{"compound": "AlScO3 perovskite", "system": "Hf_{Sc} defect, 12.5% Hf substitution", "method": "r2SCAN", "unit cell dimension a [Å]": 5.264, "cell length b [Å]": 7.175, "lattice parameter c [Å]": 4.953, "average of the 8 shortest interatomic distances from the doping site [Å]": 2.229, "volume change per atom [%]": 0.507}
{"compound": "LaNi4Al", "space_group": "P-6m2", "system": "In substituting for Al, 1 in 6", "method": "PBEsol", "unit cell dimension a [Å]": 5.137, "lattice parameter c [Å]": 3.852, "average of the 6 shortest interatomic distances from the doping site [Å]": 2.531, "volume change per atom [%]": 1.474}
{"compound": "PdBa2O3", "space_group": "#71", "method": "PBE", "unit cell dimension a [Å]": 3.874, "cell length b [Å]": 4.134, "lattice parameter c [Å]": 13.37, "density [g/cm3]": 6.655, "mean nearest-neighbor separation [Å]": 2.269, "separation of the closest pair of atoms [Å]": 2.067, "experiment": "a = 3.836, b = 4.08, c = 13.335 Å (diffraction, on the paper's own axes)"}
{"compound": "SiO2", "space_group": "#70", "method": "PBEsol", "unit cell dimension a [Å]": 4.738, "cell length b [Å]": 9.484, "lattice parameter c [Å]": 14.80}